crystal  space group  case  lab value  method  remark  result
14H-SiC  -  +1.5% biaxial strain in the (10-10) plane, other dimensions held  unstrained SiC (3C, F-43m): smallest direct gap = 6.0 eV (298 K)  r2SCAN  -  theoretical E_g^dir 3.307 eV
Ti2SrBaO6  R3m  +2% biaxial strain in the (0001) plane, other dimensions held  -  PET-OMat-S+D3(BJ) (machine-learned potential)  -  total energy per atom referenced to zero strain 10.08 meV per atom; average of the two in-plane principal stresses (tension taken as positive) 6.009 GPa
ZnCd2MgO4  Pm  +2% uniaxial strain along [001]  -  PBEsol  -  volume per atom 13.8 Å3/atom
ZrNbN2  P-3m1  -  -  r2SCAN  doubtful  relative energy vs. P3m1 ordering 8.752 meV per atom
La3Sn4  Cmcm  -1.5% uniaxial strain along [010]  -  PBE  -  volume per atom 31.2 Å3/atom
GeSi2  C2/c  -3.6% biaxial strain in the (001) plane, other dimensions held  -  PBE  -  theoretical electronic band gap 0.27 eV
Mn2Pt  Immm  -  -  PBE  not the ground state  average Fermi velocity 3.072 10⁵ m/s; highest spin moment of any atom 3.612 μB
Sc2Si3N4O3  P-421m  -  -  MACE-MPA-0 (machine-learned potential)  without LO-TO splitting  highest optical phonon frequency at Γ 1055 1/cm
NiPd  P-6m2  -0.75% biaxial strain in the (10-10) plane  -  PBEsol  -  net magnetic moment μ 0.58 μ_B/atom
AlScY2N4  P2/m  at 2 GPa  -  PBEsol  -  volume per atom 12.0 Å3/atom
Al3Ga3As5Sb  P3m1  -  -  PBE  -  cell length a 4.120 Å; c lattice constant 20.20 Å; density 4.400 g/cm3; mean nearest-neighbour distance 2.500 Å; minimum first-shell coordination distance d_min of Ga 2.496 Å; longest Ga–X distance (X = first-shell neighbor) 2.676 Å
VHf3CN3  I4mm  +0.5% biaxial strain in the (001) plane  -  PBE  doubtful  density of states N(E) averaged over approximately E_F ± 0.2 eV 0.455 states/eV per atom; total energy per atom referenced to zero strain 1.061 meV per atom; average of the two in-plane principal stresses (tension taken as positive) 2.973 GPa
Mn5V5Si6  P31m  on the lattice of Nb5Mn5Si6  -  r2SCAN  doubtful  theoretical electronic band gap 0.00 eV
EuTe  Fm-3m  -  -  r2SCAN+rVV10  -  net magnetic moment μ 3.50 μ_B/atom
CrSi2-type TaGe2  -  +2.25% biaxial strain in the (0001) plane, other dimensions held  unstrained TaGe2 (C40, P6222): band gap = 0 eV (a metal, no gap)  MS2  -  theoretical electronic band gap 0.00 eV
BP  P-6m2  -  -  r2SCAN  -  density of states N(E) averaged over approximately E_F ± 0.2 eV 0.290 states/eV per atom; average Fermi velocity 15.21 10⁵ m/s
L12 Pt3Sc  -  -  volume = 15.50 Å³/atom (diffraction)  PBE  -  volume per atom 16.1 Å3/atom
SnGe3  Cmcm  -  -  GFN1-xTB (tight binding)  -  min. optical phonon freq. at Γ (imag. as negative) 38.10 1/cm
GeC  -  2D sheet, -0.8% uniaxial strain along a shortest lattice vector  -  PET-MAD-S 1.6 (machine-learned potential)  -  total energy per atom referenced to zero strain 1.176 meV per atom; uniaxial stress (tension positive) -1.117 N/m
ScIn3O6  R3  -  -  PBE  doubtful  directionally averaged hole effective mass (harmonic mean) 2.019 m_e
Ti2Nb3VN6  Cm  -  -  PBEsol  -  net magnetic moment μ 0.00 μ_B/atom
YbNaTe2  R-3m  -  -  mBJ+SOC  4f levels left out  directionally averaged hole effective mass (harmonic mean) 0.348 m_e
Au5Cu3  I4/mmm  -  -  r2SCAN  -  volume per atom 15.7 Å3/atom
Al2LuLaO6  R3  -0.5% biaxial strain in the (0001) plane  -  PBE  doubtful  electron band mass 5.41 m_e
HfSnSi2O8  Cmmm  on the lattice of SnGeSi2O8  -  PBE  -  mean nearest-neighbour distance 1.805 Å; mean bond length between the Hf site and its 6 nearest neighbours 2.019 Å
Al3Ta  I4/mmm  on the lattice of NiAl3  -  SCAN  -  density of states N(E) averaged over approximately E_F ± 0.2 eV 0.121 states/eV per atom
MoNbS3  P21/m  +1.5% shear strain between [001] and [010]  -  PW91  -  density of states N(E) averaged over approximately E_F ± 0.2 eV 0.353 states/eV per atom
MoTi3Si3Ge  Pmm2  -  -  PBEsol  -  cell length a 3.499 Å; lattice parameter b 4.422 Å; c lattice constant 7.511 Å; density 5.664 g/cm3; mean nearest-neighbour distance 2.552 Å; minimum first-shell coordination distance d_min of Ge 2.603 Å
FePtNi  P3m1  +3% biaxial strain in the (0001) plane, other dimensions held  -  SevenNet-l3i5 (machine-learned potential)  -  total energy per atom referenced to zero strain 17.78 meV per atom; average of the two in-plane principal stresses (tension taken as positive) 5.782 GPa
rhombohedral V2O3  -  at 15 GPa  V2O3 (R-3c) at ambient pressure: volume = 9.88 Å³/atom (diffraction)  MACE-MPA-0 (machine-learned potential)  doubtful: it relaxed to a cell whose proportions differ from the given one's by over 8%  volume per atom 10.0 Å3/atom
GeSiN2O  Cm  -  -  PBE+D3  doubtful: it includes the strain energy of another functional's geometry  relative energy vs. P21 ordering 1.654 meV per atom
GaRu  P4/mmm  at 3 GPa  -  PBE  -  density of states N(E) averaged over approximately E_F ± 0.2 eV 0.922 states/eV per atom; average Fermi velocity 4.661 10⁵ m/s